Simulation summary

| Compound | Space group | System | Method | Remark | Result | expt. |
|---|---|---|---|---|---|---|
| fcc iridium | - | - | GFN1-xTB (tight binding) | - | volume per atom 15.2 Å^3/atom | volume = 14.15 Å³/atom (diffraction) |
| rhombohedral SrPdBr6 | R-3m | - | r²SCAN | doubtful | effective mass of electrons 0.23 m_0 | - |
| WTiGeSi3 | P4/mmm | - | PET-OMAD-S (machine-learned potential) | - | volume per atom 14.0 Å^3/atom | - |
| rock-salt cadmium monoxide | - | under biaxial strain of +1.6% in the (001) plane | rev-vdW-DF2 | - | lowest q = 0 optical phonon frequency ν_opt (minus sign if imaginary) 206.8 cm⁻¹ | - |
| rhombohedral Pb4ZnS4Se | R3m | - | HSE | - | calculated direct band gap 1.261 eV | - |
| tetragonal TiNbGe | I4/mmm | - | optB86b-vdW | doubtful: it includes the strain energy of another functional's geometry | heat of formation -0.55 eV/atom | - |
| cubic ScRh3C | Pm-3m | - | r²SCAN | - | compression modulus 231 GPa | - |
| cubic FeIr7 | Fm-3m | at 20 GPa | HSE | not the ground state; without LO-TO splitting | highest phonon wavenumber at q = 0 (without LO–TO splitting) 246 cm⁻¹ | - |
| Cd4SnSe5 | I4/mmm | on the lattice of Cd4SnS5 | GGA-PBEsol | - | DOS near E_F (about ±0.2 eV) 0.184 states/eV per atom | - |
| tetragonal MgZr2Ge | P4/mmm | - | GGA-PBEsol | - | Θ_D (elastic) 344.0 K | - |
| tetragonal NaInGeO4 | I-4 | - | MACE-MPA-0 (machine-learned potential) | - | lowest q = 0 optical phonon frequency ν_opt (minus sign if imaginary) 134.6 cm⁻¹ | - |
| rhombohedral K2TlAsCl6 | R3 | under biaxial strain of +1.6% in the (11-20) plane | DD-RSH-CAM | doubtful: the cells may differ in a second way, such as a distortion that only some of them made, so their differences needn't come from the stated change | calculated band-gap energy 4.32 eV | - |
| SrTiP2O8 | P-3 | - | HSE | - | compression modulus 46 GPa | - |
| LaLuNb2S8 | I-4 | - | r2SCAN+D3(BJ)-ATM | doubtful | ε_∞ (isotropic average) 8.306; zero-frequency electronic refractive index (directional average) 2.882 | - |
| trigonal Al3B3As4Sb2 | P3m1 | +1.5% (0001) biaxial strain, out-of-plane dimension fixed | SG4 | without LO-TO splitting | highest phonon wavenumber at q = 0 (without LO–TO splitting) 602 cm⁻¹ | - |
| rhombohedral ordered PbSi0.25Ge0.75 | R3m | - | HSE | - | volume per atom 30.2 Å^3/atom | - |
| CaTe | F-43m | - | r²SCAN | - | highest Γ-point phonon frequency of the simulation cell 202.2 cm⁻¹ | - |
| tetragonal ScZrCu2 | P4mm | - | LDA | - | heat of formation -0.14 eV/atom | - |
| rhombohedral gadolinium orthogallate | R-3c | at the lattice parameters of GdAlO3 | r²SCAN | without LO-TO splitting | highest phonon wavenumber at q = 0 (without LO–TO splitting) 834 cm⁻¹ | - |
| tetragonal Y2VSbO8 | I-4m2 | at the lattice parameters of Y2VAsO8 | r²SCAN | - | average distance from each atom to its closest neighbor 1.849 angstrom; average Sb-site bond length (4 nearest neighbors) 1.843 angstrom | - |
| rhombohedral Al4BP5 | R3m | - | HSE | - | volume per atom 18.8 Å^3/atom | - |
| orthorhombic Sc3VO4Br4 | Fmm2 | at 3 GPa | DD-RSH-CAM | - | largest atomic spin magnetic moment 1.688 μ_B | - |
| tetragonal AgAlSnTe4 | I-4 | - | r²SCAN | - | lattice constant a 6.328 angstrom; unit-cell edge length c 11.88 angstrom; calculated density 5.335 g/cm³; average distance from each atom to its closest neighbor 2.685 angstrom | - |
| rhombohedral Lu2C3N6 | R-3c | under uniaxial strain of +0.8% in the [1-100] direction | r²SCAN | - | lowest q = 0 optical phonon frequency ν_opt (minus sign if imaginary) 51.82 cm⁻¹; ε_∞ (isotropic average) 3.625; zero-frequency electronic refractive index (directional average) 1.904 | - |